Simulation summary

Q: What does HSE06 hybrid DFT give for fergusonite LaNbO4 [C2/c] (remark: doubtful: this method may have relaxed the cell to another structure than the given one)?
A: The calculated largest spacing between adjacent energy levels near the Fermi level is 5.896 eV and the calculated HOMO-LUMO gap is 5.896 eV.
When it is measured, the band gap is 4.35 eV (monoclinic fergusonite, powder, UV-vis diffuse reflectance).

Q: What does HSE06+D3(BJ) give for a neutral Ta-on-Nb antisite in TaNb2WS8 [Imm2] (24-atom cell, from the pure elements) (remark: doubtful: it includes the strain energy of another functional's geometry)?
A: The defect formation energy is -0.2 eV.

Q: What does r2SCAN meta-GGA give for the (101̄0) surface plane of Hf₅In [P6̄2m] (4.7 Å film)?
A: The surface energy σ is 2.2 J m-2.

Task: estimate the HSE06 hybrid DFT result for a thin film exposing the (101̄0) face of La₂Pd₆Al (about 10 Å thick (on the ordered crystal's own axes)).
Answer: work function Φ 3.2 eV

Q: What does r2SCAN meta-GGA give for Hf₃ZrPd₄Ge₄ [Pm]?
A: The crystallographic density D_x is 11.03 g/cc, the average nearest-neighbor distance ⟨d_NN⟩ is 2.607 angstrom, the a-axis lattice constant is 6.664 angstrom, the b lattice parameter is 3.940 angstrom, the cell length c is 7.704 angstrom and the β (conventional cell) is 90.04 degrees.

Q: What does PET-MAD-S 1.6 (machine-learned potential) give for Ti-site Sn (Sn_Ti) in Ti₃Ag₃S₈ [R3̄m] (1 in 6)?
A: The ΔE_sub is 3.1 eV.

Task: estimate the HSE06 hybrid DFT result for a thin film exposing the (101̄0) face of PdAuSb₂ (about 15 Å thick, with Sn for the outermost Sb).
Answer: work function Φ 4.3 eV

Task: estimate the HSE06 hybrid DFT result for Ag substituting for Sn in L12 Ni3Sn [Pm-3m] (1 in 8).
Answer: density of states N(E) averaged over approximately E_F ± 0.4 eV 0.645 states/eV per atom

Q: What does r2SCAN+D3(BJ) give for a neutral Pt vacancy (site 1 of 2) in CaPtP [Pmc21] (24-atom cell, from the pure elements)?
A: The defect formation energy is 2.6 eV.

Q: What does MACE-MPA-0 (machine-learned potential) give for Ni-site Zn (Zn_Ni) in delta-Al₃Ni₂ [P3̄m1] (1 in 12)?
A: The ΔE_sub is 1.6 eV.

Q: What does DFT (PBEsol) give for Rh-site Pt (Pt_Rh) (site 2 of 3) in Mg₄FeRh₅ [P4/mmm] (5% Pt)?
A: The near-E_F spin polarization is -2.23 %, the total spin magnetic moment of the cell is 17.43 Bohr magnetons and the highest spin moment of any atom is 3.239 Bohr magnetons.

Q: What does mTASK give for Ge-site Sb (Sb_Ge) (site 3 of 3) in Sn₃Ge₃Se₂Te₄ [P1] (1 in 6)?
A: The calculated largest spacing between adjacent energy levels near the Fermi level is 0.820 eV and the calculated HOMO-LUMO gap is 0.000 eV.

Q: What does r2SCAN+SOC give for the (101) surface plane of RhPt₅Pd₄ [P4/mmm] (10.9 Å film)?
A: The calculated bandgap energy is 0.0 eV.

Task: estimate the r2SCAN+SOC result for a neutral Te monovacancy (V_Te) in TaPd₆Te [P4/mmm] (32-atom cell, from the pure elements) (remark: doubtful: it includes the strain energy of another functional's geometry).
Answer: defect formation energy 1.4 eV

Q: What does HSE06 hybrid DFT give for Pb6Se5S [P-62m]?
A: The calculated bandgap energy is 0.2 eV.

Task: estimate the r2SCAN meta-GGA result for the neutral Sr self-interstitial (Srᵢ) in Sr₂CaAg₂Al₇ [C2/m] (36-atom cell).
Answer: density of states N(E) averaged over approximately E_F ± 0.4 eV 0.365 states/eV per atom

Task: estimate the r2SCAN meta-GGA result for Ti-site vanadium in ZrTiFe₂ [P4/mmm] (1 in 8).
Answer: ΔE_sub 1.0 eV

Task: estimate the DFT (PBEsol) result for neptunium dihydride [Fm3̄m] (remark: not the ground state).
Answer: a-axis lattice constant 5.145 angstrom, crystallographic density D_x 11.66 g/cc, average nearest-neighbor distance ⟨d_NN⟩ 2.228 angstrom and avg. distance from Np to its 8 NNs 2.228 angstrom
When it is measured, a = 5.343 Å (fluorite) and the density is 10.41 g/cm³ (fluorite).

Q: What does BEEF-vdW give for the (010) surface plane of Cu₂HgGeS₃Te [Cm] (11.9 Å film)?
A: The valence band maximum below the vacuum level is 5.7 eV.

Q: What does rVV10 give for Sr₃CaS₂Cl₄ [Pm]?
A: The bulk modulus B_0 is 25 GPa.

Q: What does MACE-MPA-0 (machine-learned potential) give for the (112̄0) surface plane of Co₄NiCu [P3m1] (6.1 Å film)?
A: The surface energy σ is 2.3 J m-2.

Task: estimate the HSE06 hybrid DFT result for a neutral interstitial O atom (Oᵢ) in tin monosulfide [P2₁/m] (32-atom cell, Sn-rich) (remark: doubtful: it includes the strain energy of another functional's geometry).
Answer: defect formation energy -0.4 eV

Task: estimate the DFT-LDA result for Al-site Fe (Fe_Al) in Cu2Sb-type manganese aluminum germanide (1 in 8).
Answer: density of states N(E) averaged over approximately E_F ± 0.4 eV 0.513 states/eV per atom, near-E_F spin polarization -6.63 %, total spin magnetic moment of the cell 20.31 Bohr magnetons and highest spin moment of any atom 2.694 Bohr magnetons

Q: What does HISS give for the (100) surface plane of KPbF₂Br [Cmcm] (11.9 Å film) (remark: doubtful: it includes the strain energy of another functional's geometry)?
A: The surface energy σ is 0.3 J m-2.